## CoWO4(CO2) in Pc
r2SCAN+U results
volume: 12 Å³ per atom

## Ti5Fe2SiC5 in P4/mmm
r2SCAN meta-GGA results
volume: 11 Å³ per atom

## Cu4MgO3 in C2/c
r2SCAN meta-GGA results
volume: 12 Å³ per atom

## Hg2SnGeAs4 in I-4
r2SCAN+rVV10 results
volume: 27 Å³ per atom

## VSbO4Se in P2
r2SCAN+U+rVV10 results
volume: 15 Å³ per atom

## delafossite CuScO2 in R-3m
r2SCANh results
volume: 13 Å³ per atom
experiment: volume = 12.75 Å³/atom (diffraction)

## CaMo4Au2 in R3m
r2SCAN meta-GGA results
volume: 19 Å³ per atom

## RhVTe2 in P21/m
r2SCAN+rVV10 results
volume: 21 Å³ per atom

## PbSnS3 in Pnma
r2SCAN+rVV10 results
volume: 24 Å³ per atom

## SrInAlO4 in Pnma
r2SCAN meta-GGA results
volume: 13 Å³ per atom

## Bi2VTe5 in C2/m
r2SCAN+rVV10 results
volume: 32 Å³ per atom

## ThAgSbO in P4/nmm
r2SCAN meta-GGA results
volume: 21 Å³ per atom